Calculated properties

With r²SCAN, we obtain for Mn4Co2Ge3 (space group Ima2) a volume of 14 Å3/atom.
With GGA-PBE, we obtain for NaAcCl4 (space group I41/a) a volume of 29 Å3/atom.
With r2SCANh, we obtain for tetragonal RuCa2H4 (space group I4/mmm) a volume of 13 Å3/atom.
Calculations on triclinic As2I4 (diarsenic tetraiodide) (space group P-1) with r2SCAN+D4 yield a volume of 39 Å3/atom.
With GGA-PBE, we obtain for BaFeF4 (space group Cmc21) a volume of 16 Å3/atom. Measurements on BaFeF4 (Cmc21) find a volume of 15.33 Å³/atom (diffraction).
With GGA-PBE, we obtain for orthorhombic Ni2DyB6 (space group Immm) (ISPIN = 1) a volume of 9 Å3/atom.
With r²SCAN, we obtain for orthorhombic GeOsS (space group Pmn21) a volume of 16 Å3/atom.
With r2SCAN+D3, we obtain for orthorhombic Br (bromine) (space group Cmce) a volume of 31 Å3/atom. When Br (Cmce) is measured, the volume is 31.89 Å³/atom (5 K, diffraction).
With r2SCAN+U, we obtain for cubic NiHgRb2F6 (space group Fm-3m) a volume of 16 Å3/atom.
Calculations on orthorhombic PtNaRbS2 (space group Cmc21) with r2SCAN+rVV10 yield a volume of 23 Å3/atom.
With r²SCAN, we obtain for TlSr2YCu2O7 (space group P4/mmm) a volume of 13 Å3/atom.
Calculations on cubic Al2CoFe (space group Fm-3m) (ISPIN = 1) with r²SCAN yield a volume of 11 Å3/atom.
Calculations on trigonal Ni6RbO11 (space group P31m) with r2SCAN+rVV10 yield a volume of 12 Å3/atom.
With GGA-PBE, we obtain for elpasolite GdNaCs2F6 a volume of 20 Å3/atom.
Calculations on orthorhombic LaSeCl (space group Pnma) with r2SCAN+rVV10 yield a volume of 25 Å3/atom.
With r2SCAN+rVV10, we obtain for tetragonal Al3LiP2Se2 (space group P-4m2) a volume of 22 Å3/atom.
With r2SCAN+U, we obtain for orthorhombic V2NaF6 (space group Pmn21) a volume of 13 Å3/atom.
Calculations on tetragonal RbO2 (space group I4/mmm) with r²SCAN yield a volume of 20 Å3/atom. Experimentally, it has a volume of 21.23 Å³/atom (diffraction).
With r2SCAN+U, we obtain for tetragonal NiBa3O5 (space group I4/mcm) a volume of 17 Å3/atom.
With r2SCAN+rVV10, we obtain for hexagonal CdNaAs (space group P63/mmc) a volume of 23 Å3/atom. In the lab, CdNaAs (Pnma) shows a volume of 22.71 Å³/atom (diffraction).
Calculations on rhombohedral ScRbO2 (space group R-3m) with GGA-PBE yield a volume of 15 Å3/atom. In the lab, ScRbO2 (P63/mmc) shows a volume of 14.63 Å³/atom (diffraction).
With GGA-PBE, we obtain for orthorhombic MnC2O5 (space group Fdd2) a volume of 18 Å3/atom.
Calculations on monoclinic ThLa2BaO6 (space group P21/m) with r²SCAN yield a volume of 17 Å3/atom.
With r2SCAN+rVV10, we obtain for rhombohedral Na2TeI6 (space group R-3) a volume of 38 Å3/atom.